La2Fe2Al2C [#12] | OFR2 | formation energy -0.32 eV per atom
CrB-type scandium monosilicide | HISS | computed bandgap energy 0.00 eV; vs experiment: band gap = 0 eV (metallic, no gap)
Al2BP2As [#119], -2.4% biaxial strain in the (001) plane, other dimensions held | PET-OMat-S (machine-learned potential) | E_strained − E_unstrained 14.20 meV per atom | average in-plane stress (σ_xx + σ_yy)/2 (tensile > 0) -5.446 GPa
RuGa2 [Fddd], +2.25% biaxial strain in the (001) plane, other dimensions held | WC | E_strained − E_unstrained 15.26 meV per atom | average in-plane stress (σ_xx + σ_yy)/2 (tensile > 0) 7.275 GPa
RuPt [#123], +3.6% shear strain between [100] and [001] | PBEsol (remark: without LO-TO splitting) | ω_max(Γ) 221 1/cm
SrPdPt2O6 [#65], +3% biaxial strain in the (100) plane | HSE06 | V/N 12.6 Å³/atom
ZrS2 [R-3m] | HSE06+D3(BJ) | computed bandgap energy 1.31 eV; vs experiment: ZrS2 (phase not stated): band gap = 1.68 eV (single crystal, 298 K, indirect, E perpendicular to c, optical transmission)
RbO3Cl [R3m] | MACE-MPA-0 (machine-learned potential) (remark: doubtful: it relaxed to a cell whose proportions differ from the given one's by over 8%) | V/N 19.9 Å³/atom; vs experiment: volume = 17.51 Å³/atom (diffraction)
BaCd2C3N6 [C2/m] | DD-RSH-CAM | computed bandgap energy 4.61 eV
Ba2N2Br [#15], -1.6% uniaxial strain along [100] | r2SCAN | DOS near E_F (about ±0.2 eV) 0.451 states/eV per atom | E_strained − E_unstrained 0.902 meV per atom | uniaxial stress (+ tensile, − compressive) -0.727 GPa
ordered Zr2PSe1.5S0.5 [#6], -2.25% uniaxial strain along [100] | HSE06+D3(BJ) (remark: doubtful) | DOS near E_F (about ±0.2 eV) 0.260 states/eV per atom
MgCd2S3 [P-3m1], +3% biaxial strain in the (0001) plane | r2SCAN | E_strained − E_unstrained 15.55 meV per atom | average in-plane stress (σ_xx + σ_yy)/2 (tensile > 0) 4.119 GPa
ordered Ga0.2Al0.8As0.2Sb0.8 [#160] | r2SCAN | formation energy -0.29 eV per atom
Al3BNP3 [#8] | optB88-vdW | V/N 15.9 Å³/atom
Hf4ZnAlO2 [#187] | LDA | DOS near E_F (about ±0.2 eV) 0.753 states/eV per atom
SrAuIn2Ge [#107], +1% uniaxial strain along [110], other dimensions held | HSE06 (remark: without LO-TO splitting) | ω_max(Γ) 206 1/cm
Lu3InC6N12 [R3] | HSE06 | V/N 15.1 Å³/atom
MgCdZn2TeS3 [Cm] | PBEsol | directional harmonic mean hole mass ⟨1/m_h*⟩⁻¹ 0.296 m0 | G_Hill 21.80 GPa | Young's modulus (Voigt–Reuss–Hill average) 58.27 GPa | max. Γ phonon freq. (computed cell) 315.0 1/cm | energy of mixing ΔE_mix (reference states: MgCdZn2S4 and MgCdZn2Te4, both in space group Cm) 32.44 meV per atom | VRH Poisson's ratio 0.336
BaLa [#187], on the lattice of BaSr | PBEsol (remark: doubtful) | intraband plasma frequency ω_p (E ∥ c) 2.440 eV
Al4NAs3 [#38], +1.5% biaxial strain in the (001) plane | HSE06 (remark: doubtful) | computed minimum vertical band gap 0.238 eV
SiO2 [C2], -2.4% biaxial strain in the (010) plane | evGW0@r2SCAN | computed minimum vertical band gap 9.306 eV; vs experiment: unstrained SiO2 (P42/mnm): optical gap = 8.75 eV (single crystal, 290 K, optical absorption threshold)
GaAl3N3P [#8], +1.5% biaxial strain in the (010) plane | HSE06 | E_strained − E_unstrained 5.514 meV per atom | average in-plane stress (σ_xx + σ_yy)/2 (tensile > 0) 4.535 GPa
AlBP2 [#115], -1.5% uniaxial strain along [110] | PBEsol | V/N 15.6 Å³/atom
Be2Zn3S4Se [#119] | PBEsol | static ε_r 8.5